Calculated properties

According to HSE06, CoNi3Al8 [Pm-3m, cubic] has a calculated band gap of 0.0 eV.
At the PBEsol+DMFT level, Au5Pd [P4/mmm] shows a calculated band gap of 0.0 eV.
According to HSE06, W2MoGeC4 [P3m1, trigonal] (+1% biaxial strain in the (11-20) plane, other dimensions held) has a calculated band gap of 0.0 eV.
At the HSE06 level, Zn2ZrN2 [P-3m1, trigonal] shows a calculated band gap of 0.0 eV.
As measured, RbIO3 (R3m) has a band gap of 4.0 eV (powder). According to r2SCAN, rubidium iodate [Pmn21, orthorhombic] has a calculated band gap of 3.1 eV.
According to PBEsol, ScRhGa5 [P4/mmm, tetragonal] has a calculated band gap of 0.0 eV.
According to HSE06, GePtO4 [I41md, tetragonal] has a calculated band gap of 2.8 eV.
At the PBE0 level, Na4HgP2 [R-3m, rhombohedral] shows a calculated band gap of 2.3 eV.
At the HSE06 level, CuAgCdGeTe4 [I-4] shows a calculated band gap of 0.6 eV.
According to r2SCAN, Cs4Mg2SnSi [Amm2] has a calculated band gap of 0.5 eV.
At the PBEsol level, Ta2ZnAl [Amm2, orthorhombic] (+1% biaxial strain in the (001) plane) shows a calculated band gap of 0.0 eV.
According to HSE06, YLuNb2O8 [C2, monoclinic] has a calculated band gap of 5.3 eV.
At the r2SCAN level, LaAuGa6 [P4/mmm, tetragonal] (+2% biaxial strain in the (100) plane, other dimensions held) shows a calculated band gap of 0.0 eV.
In the lab, Zn2TiO4 (cubic inverse spinel, Fd-3m) shows an optical gap of 3.56 eV (direct Tauc plot, phase assigned within multiphase powder, diffuse reflectance Tauc plot). According to SCAN+rVV10, zinc orthotitanate [C2/m, monoclinic] has a calculated band gap of 2.7 eV.
According to vdW-DF, Sr6ZrO8 [Fm-3m, cubic] has a calculated band gap of 3.8 eV.
According to LDA, Fe2Pt3Ni [C2/m, monoclinic] has a calculated band gap of 0.0 eV.
As measured, unstrained Bi4O7 (P-1) has a band gap of 1.82 eV (powder, UV-vis diffuse reflectance). At the HSE06 level, Bi4O7 [P-1, triclinic] (+2% biaxial strain in the (001) plane) shows a calculated band gap of 2.2 eV.
According to HSE06, Sc2InGaN4 [Cmmm] has a calculated band gap of 1.5 eV.
According to r2SCAN+D3(BJ)-ATM, BaSr2Cd2O5 [C2/m, monoclinic] has a calculated band gap of 2.3 eV.
At the PBEsol level, RhPtCuAl [Pmmm, orthorhombic] shows a calculated band gap of 0.0 eV.
In experiments on HfO2 (P21/c), the band gap is 5.9 eV. At the r2SCAN level, baddeleyite-type hafnium oxide shows a calculated band gap of 4.6 eV.
In the lab, unstrained BeTe (zinc blende, F-43m) shows a band gap of 2.8 eV (300 K, indirect, optical reflection). At the vdW-DF3-opt2 level, zinc blende beryllium telluride (-0.5% uniaxial strain along [001]) shows a calculated band gap of 2.0 eV.
At the HSE06 level, Zn2HgSe2Te [Cm, monoclinic] (+1.5% shear strain between [100] and [010]) shows a calculated band gap of 0.3 eV.
According to HSE06, Cu2SiSe3 [Imm2, orthorhombic] (remark: doubtful) has a calculated band gap of 0.6 eV.